Calculated properties

With r2SCAN+rVV10, we obtain for Ca<sub>2</sub>P<sub>2</sub>Se<sub>6</sub> (P2<sub>1</sub>/c, #14) an average volume per atom of 24.7 Å³ per atom. As measured, Ca2P2Se6 (P21/c) has a volume of 24.90 Å³/atom (diffraction). With r²SCAN, we obtain for CdIn2GeN4 (I-42m) an average volume per atom of 14.3 Å³ per atom. With r²SCAN, we obtain for K2Mo3O10 (C2/c) an average volume per atom of 16.3 Å³ per atom. As measured, it has a volume of 16.02 Å³/atom (diffraction). With r2SCAN+rVV10, we obtain for Pd<sub>2</sub>BiTe<sub>3</sub> (P3m1, #156) an average volume per atom of 24.9 Å³ per atom. With r2SCAN+rVV10, we obtain for CuN3 (I41/amd) an average volume per atom of 11.4 Å³ per atom. Calculations on In<sub>2</sub>TeSe<sub>4</sub> (C2/m, #12) with r2SCAN+rVV10 yield an average volume per atom of 28.7 Å³ per atom. Calculations on Al<sub>3</sub>Ca<sub>3</sub>SbSi<sub>2</sub>O<sub>14</sub> (P321, #150) with r²SCAN yield an average volume per atom of 11.9 Å³ per atom. With r²SCAN, we obtain for ZnY<sub>3</sub>S<sub>2</sub> (Immm, #71) an average volume per atom of 22.4 Å³ per atom. Calculations on Sc<sub>4</sub>ZnN<sub>3</sub> (P6<sub>3</sub>/mmc, #194) with r²SCAN yield an average volume per atom of 13.6 Å³ per atom. With r²SCAN, we obtain for ZnCu<sub>2</sub>GeTeS<sub>3</sub> (P1, #1) an average volume per atom of 20.5 Å³ per atom. With r2SCAN+rVV10, we obtain for Sn<sub>3</sub>NiY<sub>3</sub> (C2/m, #12) an average volume per atom of 24.2 Å³ per atom. Calculations on Ti<sub>3</sub>LiO<sub>6</sub> (C2/m, #12) with r²SCAN yield an average volume per atom of 10.4 Å³ per atom. Calculations on Mg<sub>4</sub>Te<sub>3</sub>Se (P-4m2, #115) with r2SCAN+rVV10 yield an average volume per atom of 31.4 Å³ per atom. Calculations on Sr2Ga2I (P63/mmc) with rev-vdW-DF2 yield an average volume per atom of 30.4 Å³ per atom. Calculations on Co<sub>2</sub>Fe<sub>2</sub>MgHo (Imm2, #44) with r2SCAN+rVV10 yield an average volume per atom of 14.6 Å³ per atom. With r2SCAN+U, we obtain for Li<sub>4</sub>NiP<sub>2</sub>O<sub>8</sub> (P2<sub>1</sub>/c, #14) an average volume per atom of 10.7 Å³ per atom.